Compound  Symmetry  Case  Functional  Result  lab value
Sm$_3$InO  Pm$\bar{3}$m, cubic  -  MACE-MPA-0 (machine-learned potential)  V/N 23.9 Å³ per atom  -
RbNiF$_6$  R$\bar{3}$m, rhombohedral  -  SevenNet-l3i5 (machine-learned potential)  G$_{VRH}$ 10.70 GPa; Young's modulus (Voigt–Reuss–Hill average) 28.84 GPa; elastic modulus C$_{11}$ 54.76 GPa; elastic modulus C$_{12}$ 24.18 GPa; elastic modulus C$_{13}$ 17.61 GPa; elastic modulus C$_{33}$ 55.78 GPa  -
Ti2S3Se  C2/m  -  rev-vdW-DF2  average nearest-neighbor distance at the 6-coordinate Ti site 2.454 angstrom  -
Li3N  P6/mmm  +2% biaxial strain in the (0001) plane  r²SCAN+D4  V/N 11.2 Å³ per atom  unstrained Li3N (P6/mmm): volume = 11.36 Å³/atom (diffraction)